First-principles data

Calculations on KAgBr2 (P-3m1) with DFT (r2SCAN) yield a calculated energy gap of 2.85 eV.
Calculations on YBi2O4Cl (P4/mmm) with HSE06@PBE yield a calculated energy gap of 2.41 eV. Experiment gives it an optical gap of 2.5 eV (from a Tauc plot that assumes an indirect gap, at an unstated temperature, by diffuse reflectance, on a powder).